{"compound": "CuPr4O7", "space_group": "#12", "method": "HSE", "remark": "4f levels left out", "calculated direct band gap [eV]": 3.40}
{"compound": "Mo2InLaO8", "space_group": "#164", "method": "r2SCAN+U", "calculated direct band gap [eV]": 3.40}
{"compound": "K5AsS4F2", "space_group": "Amm2", "method": "HSE", "calculated direct band gap [eV]": 3.18, "calculated band gap including spin-orbit coupling [eV]": 3.18}
{"compound": "Mn3K6Br14", "space_group": "#143", "method": "HSE", "calculated direct band gap [eV]": 0.70}
{"compound": "Cu3TaSe2S2", "space_group": "Cmm2", "method": "HSE", "calculated direct band gap [eV]": 3.15, "calculated band gap including spin-orbit coupling [eV]": 2.57, "calculated lowest direct bandgap including spin-orbit interaction [eV]": 3.13}
{"compound": "Mg8V5O16", "space_group": "P1", "method": "HSE", "calculated direct band gap [eV]": 1.98}
{"compound": "VAg2TlS4", "space_group": "#121", "method": "HSE", "calculated direct band gap [eV]": 0.82, "calculated band gap including spin-orbit coupling [eV]": 0.81, "calculated lowest direct bandgap including spin-orbit interaction [eV]": 0.81}
{"compound": "CeCa2H8", "space_group": "#71", "method": "r²SCAN", "calculated direct band gap [eV]": 1.24}
{"compound": "CaP2", "space_group": "#14", "method": "HSE", "calculated direct band gap [eV]": 1.84, "calculated band gap including spin-orbit coupling [eV]": 1.52}
{"compound": "B18H16S2", "space_group": "#14", "method": "HSE", "calculated direct band gap [eV]": 5.08, "calculated band gap including spin-orbit coupling [eV]": 5.07}
{"compound": "Pm(SeO3)F", "space_group": "P21/m", "method": "HSE", "remark": "4f levels left out", "calculated direct band gap [eV]": 5.67}
{"compound": "Cu2NiGaS4", "space_group": "I-42m", "method": "HSE", "calculated direct band gap [eV]": 0.36}
{"compound": "MgCa5Se6", "space_group": "#12", "method": "HSE", "calculated direct band gap [eV]": 3.71, "calculated band gap including spin-orbit coupling [eV]": 2.93, "calculated lowest direct bandgap including spin-orbit interaction [eV]": 3.57}
{"compound": "NpGd6O12", "space_group": "#148", "method": "HSE", "calculated direct band gap [eV]": 3.73}
{"compound": "Cs3PCl7", "space_group": "#127", "method": "HSE", "calculated direct band gap [eV]": 1.04}
{"compound": "Cu3Na2FrP2", "space_group": "#166", "method": "HSE", "calculated direct band gap [eV]": 1.16, "calculated band gap including spin-orbit coupling [eV]": 1.14, "calculated lowest direct bandgap including spin-orbit interaction [eV]": 1.14}
{"compound": "NaScAs2O7", "space_group": "C2", "method": "GW (G0W0 from r2SCAN)", "calculated direct band gap [eV]": 7.03, "Z_VBM": 0.77, "quasiparticle weight at the conduction band minimum": 0.83, "calculated band gap including spin-orbit coupling [eV]": 6.99, "calculated lowest direct bandgap including spin-orbit interaction [eV]": 7.03}
{"compound": "LaCs3Cl6", "space_group": "#15", "method": "HSE", "calculated direct band gap [eV]": 6.31, "calculated band gap including spin-orbit coupling [eV]": 6.24}
{"compound": "InDyBa3S6", "space_group": "#167", "method": "HSE", "remark": "4f levels left out", "calculated direct band gap [eV]": 3.64}
{"compound": "FeOHCl", "space_group": "#14", "method": "HSE", "calculated direct band gap [eV]": 4.04}
{"compound": "UTl2Br2Cl4", "space_group": "#12", "method": "r2SCAN+U", "calculated direct band gap [eV]": 1.73, "calculated band gap including spin-orbit coupling [eV]": 1.59}
{"compound": "Ag2YCl5", "space_group": "#15", "method": "HSE", "calculated direct band gap [eV]": 4.39, "calculated band gap including spin-orbit coupling [eV]": 4.18}
{"compound": "C10H22O2", "space_group": "#14", "method": "HSE", "calculated direct band gap [eV]": 7.59, "calculated band gap including spin-orbit coupling [eV]": 7.51}
{"compound": "EuHgGeSe4", "space_group": "Ama2", "method": "HSE", "calculated direct band gap [eV]": 1.52, "measured": "band gap = 1.97 eV (UV-vis-NIR diffuse reflectance)"}
{"compound": "C19H15BrN2O", "space_group": "#2", "method": "HSE", "calculated direct band gap [eV]": 2.57, "calculated band gap including spin-orbit coupling [eV]": 2.49}
{"compound": "U2Rb2S5", "space_group": "#64", "method": "HSE", "calculated direct band gap [eV]": 2.02}
{"compound": "CuFr5O2Se", "space_group": "#123", "method": "r2SCAN+rVV10", "calculated direct band gap [eV]": 0.46, "calculated band gap including spin-orbit coupling [eV]": 0.47, "calculated lowest direct bandgap including spin-orbit interaction [eV]": 0.47}
{"compound": "CuLiO2", "space_group": "#12", "method": "HSE", "calculated direct band gap [eV]": 2.81, "calculated band gap including spin-orbit coupling [eV]": 2.32}
{"compound": "IrTlRb2O4", "space_group": "#119", "method": "r²SCAN", "calculated direct band gap [eV]": 0.60}
{"compound": "Zr2HfS6", "space_group": "#12", "method": "r2SCAN+rVV10", "calculated direct band gap [eV]": 1.25, "calculated band gap including spin-orbit coupling [eV]": 1.18}
{"compound": "Ba3SrTc2N6", "space_group": "P-3m1", "method": "HSE", "calculated direct band gap [eV]": 2.52, "calculated band gap including spin-orbit coupling [eV]": 2.49}
{"compound": "C16H16CuN2S4", "space_group": "#14", "method": "HSE", "calculated direct band gap [eV]": 2.94}